Compound, Symmetry, System, experiment, Functional, Remark, Result
OPb, No. 31, "2D sheet, layer number N = 1", bulk OPb (phase not stated): band gap = 1.9 eV (298 K), HSE06@PBE, -, calculated bandgap energy 3.16 eV
HfO₂(100) slab, No. 137, 8.8 Å thick, "HfO2 (phase not stated): band gap = 5.6 eV (approximate, gate dielectric)", HSE06@PBE, -, calculated bandgap energy 4.86 eV
S₇SeSn₂Zr₂, No. 156, -, -, PET-OMat-S+D3(BJ) (machine-learned potential), -, ΔHf -1.07 eV atom⁻¹
Co₂Sb, No. 129, -, -, PBEsol, without LO-TO splitting, highest-frequency Γ mode without LO–TO splitting 254 1/cm
YTeF, P4/nmm, "(100) surface, 10.1 Å film", -, PBE0@PBE, -, E_vac − E_VBM 5.11 eV
Ni, Fm-3m, -, "longitudinal speed of sound = 6040 m/s (298 K), transverse speed of sound = 3080 m/s (fcc), Debye temperature = 375 K (fcc)", SevenNet-l3i5 (machine-learned potential), -, polycrystalline longitudinal sound velocity 6.065 km s⁻¹; polycrystalline transverse sound velocity 3.090 km s⁻¹; θD from elastic constants 465.9 K
FH₃Na₄, No. 123, -, -, PBEsol, -, calculated lowest direct band-gap energy E_dir 4.535 eV
AlIn3As4, P-43m, -, -, r2SCAN, doubtful: it includes the strain energy of another functional's geometry, alloy formation enthalpy from the F-43m parent compounds InAs and AlAs 9.119 meV per atom
sinoite (N₂OSi₂), -, "(010) slab, 11.1 Å thick", -, PBE0@PBE, -, calculated lowest direct band-gap energy E_dir 5.405 eV
Cs3RbCl4, Im-3m, -, -, PBEsol, -, ΔHf -1.98 eV atom⁻¹
GeSiW(010) slab, No. 59, 12.1 Å thick, -, PBE, -, work function φ 4.48 eV
SeTeZr, No. 156, "Vac_Se⁰ defect, 27-atom supercell", -, r²SCAN+D3(BJ), -, average outward displacement of the defect's nearest neighbors 0.353 Å; maximum host-atom displacement 0.354 Å
antifluorite K₂O, -, "Cl_O defect, substituted fraction x = 1/8", -, PBE0, "doubtful: the moment doesn't fit the electron count, so bands are partly filled on this k-mesh", calculated maximum gap around the Fermi energy 2.309 eV; calculated energy separation between the highest filled and lowest empty states 0.000 eV; net μ_spin per cell 0.750 Bohr magnetons; largest on-site spin moment 0.013 Bohr magnetons
In₂Ni₃Sb₂(001) slab, No. 12, 15.4 Å thick, -, PET-OMat-S (machine-learned potential), -, surface energy γ 0.88 J/m²
Al₂BaSi₂(010) slab, No. 62, 4.3 Å thick, -, WC, -, E_vac − E_VBM 3.28 eV
AlLa₂O₆Sc(11-20) slab, No. 148, 8.3 Å thick, -, r2SCAN, -, CBM depth below vacuum 2.05 eV
C₂NbSiTa₂, No. 107, "Ti_Nb defect, substituted fraction x = 1/5", -, PET-MAD-S 1.6 (machine-learned potential), -, substitutional energy -0.70 eV
CdO₆Sn₅, No. 25, "N_O defect (site 1 of 4), substituted fraction x = 1/12", -, LDA, doubtful: it includes the strain energy of another functional's geometry, substitutional energy 3.49 eV
Mg₂O₈Pt₃, No. 166, -, -, PBEsol, -, lattice constant a 6.029 Å; c 14.51 Å
FePbPdSn₃, No. 5, -, -, SevenNet-0 (machine-learned potential), -, compression modulus 68 GPa
In3NP2, P3m1, "(11-20) surface, 3.9 Å film", -, r2SCAN, -, mean distance to the closest neighbouring atom 2.277 Å; slab thickness between the outermost nuclei 2.874 Å; separation of the closest pair of atoms 2.062 Å
Sb4Se3S3, P2/m, "sheet, 1 layer", "Sb4Se3S3 (alloy, Pnma): band gap = 1.33 eV (nanostructure, optical absorption)", HSE06, -, calculated bandgap energy 1.07 eV
Pb₃SSeTe, No. 107, -, -, GLLB-SC, -, effective mass of electrons 0.30 m₀
galena (PbS), Fm-3m, "(001) surface, 8.8 Å film", PbS (Fm-3m): electron affinity = 4.6 eV (300 K), PBE, -, CBM depth below vacuum 3.50 eV